Simulation summary

Formula  Symmetry  Case  Functional  Remark  Calculated minimum direct band gap [eV]  experimental value
(11-20) MgLuAlO4 surface  R3m, no. 160  5.0 Å thick layer  BEEF-vdW  -  2.932  -
(010) Ga2SSeTe surface  Cm, no. 8  3.9 Å thick layer  DFT-r2SCAN  -  2.498  -
(100) Ag2SnS2Se surface  Cmc21, no. 36  18.3 Å thick layer  DFT-PBEsol  -  0.523  -
CaPb2Te3  Immm, no. 71  -  DFT-PBEsol  -  1.341  -
Ge3SSeTe  Cm  (010) surface, 7.9 Å film  HSEsol  -  1.281  -
(110) In3NP2 surface  Cmc21, no. 36  3.8 Å thick layer  HISS  -  3.214  -
(100) gallium monoarsenide surface  P42/mnm, no. 136  6.9 Å thick layer  DFT-HSE06  -  1.700  bulk GaAs (zincblende, F-43m): band gap 1.42 eV (300 K, spectroscopic ellipsometry)
(010) BeZnS2 surface  Cm, no. 8  3.6 Å thick layer  HISS  -  5.258  -
AlSCl  P3m1, no. 156  nanosheet, 3 ML  HSE06+D3  -  2.141  -
(010) Ga2BP3 surface  Cm, no. 8  16.3 Å thick layer  DFT-HSE06  -  1.490  -
(110) MgBeSe2 surface  I-42d, no. 122  6.0 Å thick layer  DFT (LDA)  -  2.369  -
FrNa2Bi  -  thin (010)-oriented layer, slab thickness of about 8 Å, indexed in the ordered cell, Na atoms nearest the surface replaced with K  DFT-HSE06  -  0.354  -
MgZnS2  Pmn21  -  DFT-HSE06  -  3.854  -
V2MoO6  P42/mnm  (101) surface, 8.1 Å film  DFT-HSE06  -  0.434  -
(100) SnPtO4 surface  Cmmm, no. 65  13.1 Å thick layer  DFT-HSE06  -  1.344  -
(100) CdHg2Se2Te surface  Cmc21, no. 36  6.6 Å thick layer  r2SCAN+D3(BJ)-ATM  -  1.777  -
B2PAs  I-42d, no. 122  -  PBEsol+D3(BJ)  -  1.377  -
YbZn2As2  P-3m1  -  DFT-HSE06  doubtful  0.852  -
(11-20) KTlO2 surface  R-3m, no. 166  6.9 Å thick layer  HISS  -  3.552  -
NaSrBi  P-62m, no. 189  -  GW (G0W0 from PBE)  -  0.718  -
ZrSnS4  P21, no. 4  -  HSE12  -  1.908  -
(010) YTaIr2Sb2 surface  Pmn21, no. 31  9.0 Å thick layer  DFT-r2SCAN  doubtful: the gap is so narrow that the bands may be crossed or inverted  0.049  -
double perovskite Sr2LuBiO6  -  -  DFT-HSE06  -  4.092  -
(100) CsCuSe surface  Cmcm, no. 63  10.9 Å thick layer  DFT-HSE06  -  1.835  -